Crystal	Space group	observed	Theory	Remark	Result
Ti2(SO4)3	P-1	-	r2SCAN+U	-	computed aV (lowest direct gap) -1.01 eV; volume dependence of the magnetic moment, ∂ln m/∂ln V 0.11; bulk modulus of elasticity 40.6 GPa
rhombohedral ordered PbZr0.5Ti0.5O3	No. 160	PbZr0.5Ti0.5O3 (alloy): bulk modulus 76 GPa (ceramic, sample possibly porous)	r2SCAN	-	computed aV (lowest direct gap) 1.41 eV; bulk modulus of elasticity 129 GPa
orthorhombic strontium vanadium oxide (SrVO3)	No. 63	-	r2SCAN+U	-	computed aV (lowest direct gap) 1.11 eV; volume dependence of the magnetic moment, ∂ln m/∂ln V 0.27; bulk modulus of elasticity 74.9 GPa
orthorhombic barium gold oxide (Ba2AuO3)	No. 63	-	r2SCAN	-	computed aV (lowest direct gap) -0.41 eV; bulk modulus of elasticity 73.0 GPa
Co2(AsO4)Cl	P21/m	-	r2SCAN+U	-	computed aV (lowest direct gap) 1.87 eV; volume dependence of the magnetic moment, ∂ln m/∂ln V 0.05; bulk modulus of elasticity 82.4 GPa
Mn3VO8	Cmc21	-	r2SCAN+U	-	computed aV (lowest direct gap) -0.31 eV; volume dependence of the magnetic moment, ∂ln m/∂ln V 0.52; bulk modulus of elasticity 151 GPa
triclinic C26H32F2S2	No. 2	-	r2SCAN+rVV10	-	computed aV (lowest direct gap) 2.20 eV; bulk modulus of elasticity 10.8 GPa
monoclinic silver rhodium titanium sulfide (Ag2Rh2TiS6)	No. 12	-	r2SCAN	-	computed aV (lowest direct gap) 1.83 eV; bulk modulus of elasticity 44.6 GPa
C6H8BaN6O8	P-1	-	r2SCAN+rVV10	-	computed aV (lowest direct gap) 2.76 eV; bulk modulus of elasticity 24.1 GPa
monoclinic strontium lead oxide (Sr2Pb3O8)	No. 12	-	r2SCAN	-	computed aV (lowest direct gap) -3.20 eV; bulk modulus of elasticity 92.8 GPa
Co4Nb2O9	P-3c1	bulk modulus 158.2 GPa (equation-of-state fit to high-pressure cell volumes)	r2SCAN+U	-	computed aV (lowest direct gap) 2.54 eV; volume dependence of the magnetic moment, ∂ln m/∂ln V 0.11; bulk modulus of elasticity 174 GPa
monoclinic InPS4	No. 12	-	r2SCAN+rVV10	-	computed aV (lowest direct gap) -2.10 eV; bulk modulus of elasticity 22.6 GPa
monoclinic O11Sm2Te4	No. 15	-	r2SCAN	4f levels left out	computed aV (lowest direct gap) 1.78 eV; bulk modulus of elasticity 52.5 GPa
TlDySe2	R-3m	-	r2SCAN+rVV10	4f levels left out	computed aV (lowest direct gap) 0.96 eV; bulk modulus of elasticity 46.6 GPa
monoclinic zinc nickel tantalum oxide (Zn2NiTa2O8)	No. 15	-	r2SCAN+U	-	computed aV (lowest direct gap) -1.98 eV; volume dependence of the magnetic moment, ∂ln m/∂ln V -0.03; bulk modulus of elasticity 153 GPa
triclinic CrMgO7P2	No. 2	-	r2SCAN+U	-	computed aV (lowest direct gap) 2.88 eV; volume dependence of the magnetic moment, ∂ln m/∂ln V 0.03; bulk modulus of elasticity 49.4 GPa
monoclinic O10Sc2Si3Sr	No. 11	-	r2SCAN	-	computed aV (lowest direct gap) -3.38 eV; bulk modulus of elasticity 116 GPa
tetragonal calcium magnesium manganese sulfide (CaMg2MnS4)	No. 139	-	r2SCAN	-	computed aV (lowest direct gap) 2.81 eV; volume dependence of the magnetic moment, ∂ln m/∂ln V 0.13; bulk modulus of elasticity 74.1 GPa